First-principles data

With revPBE+D3(BJ), we obtain for GeO4Si [I41md, tetragonal] (+1% axial strain in the [110] direction) an effective mass of electrons of 0.33 m0.

Calculations on Ga2InP2Sb [Imm2, orthorhombic] with PET-OMat-S (machine-learned potential) yield a B0 of 57 GPa.

With PBEsol, we obtain for O6STe [R-3, rhombohedral] a unit cell dimension a of 4.657 Å, a cell parameter along the c axis of 12.26 Å, a mass per unit volume of 5.534 g/cm³, a mean NN distance of 1.703 Å, a minimum distance from S to its nearest neighbors of 1.666 Å and a maximum first-shell bond length around sulfur of 1.666 Å.

Calculations on Ga [Cmce, orthorhombic] with PBEsol yield an electronic density of states near the Fermi level (within about 0.2 eV) of 0.206 states/eV per atom.

With PBEsol, we obtain for AlNbO6Sr2 [P4/mmm, tetragonal] an E_f of -3.09 eV/atom.

With SevenNet-l3i5+D3(BJ) (machine-learned potential), we obtain for Al6O12SrZr [C2, monoclinic] (-1% (100) biaxial strain) a volume of 11.9 Å^3/atom.

Calculations on GePt4Si3 [Pm, monoclinic] with SCAN (remark: doubtful: it includes the strain energy of another functional's geometry) yield an E_f of -0.76 eV/atom.

Calculations on Mo2S3Se [P3m1, trigonal] (+3% axial strain in the [1-100] direction) with PBE+D3(BJ) yield a volume of 18.2 Å^3/atom.

With HSE06@PBE, we obtain for Ge5Si3 [Pmm2, orthorhombic] (-1.5% axial strain in the [100] direction) (remark: doubtful: the k-points may have missed a band edge, or a crossing of bands) a calculated band-gap energy of 1.00 eV.

With revPBE+D3(BJ), we obtain for Cd2SeTe [R3m, rhombohedral] (+1% (0001) biaxial strain) an energy relative to the unstrained structure of 1.443 meV atom⁻¹ and an average in-plane normal stress (+ tensile, − compressive) of 0.713 GPa.

With PBE+D3(BJ), we obtain for HfS4Ti [P-3m1, trigonal] (-1% (0001) biaxial strain) a unit cell dimension a of 3.464 Å, a cell parameter along the c axis of 11.31 Å, a mass per unit volume of 5.011 g/cm³, a mean NN distance of 2.473 Å, a minimum distance from S to its nearest neighbors of 2.434 Å and a maximum first-shell bond length around sulfur of 2.513 Å.

With SevenNet-l3i5 (machine-learned potential), we obtain for As2FeMnO6 [R3m, rhombohedral] (remark: without LO-TO splitting) a highest Γ-point phonon frequency of 717 cm^-1.

Calculations on ZnSnN2 [P-6m2] with LDA yield a total DOS at the Fermi energy of 0.299 states/eV per atom.

With LDA, we obtain for AlBaHSi [P3m1, trigonal] (+0.5% (0001) biaxial strain) (remark: doubtful) a harmonic average of the effective mass of holes over crystal directions of 0.550 m0.

In experiments on LaS (Fm-3m), the volume is 25.08 Å³/atom (diffraction). Calculations on rock-salt LaS with LDA yield a volume of 24.2 Å^3/atom.

With PET-OMat-S (machine-learned potential), we obtain for Al3As2GaP2 [Pm, monoclinic] a volume of 22.2 Å^3/atom.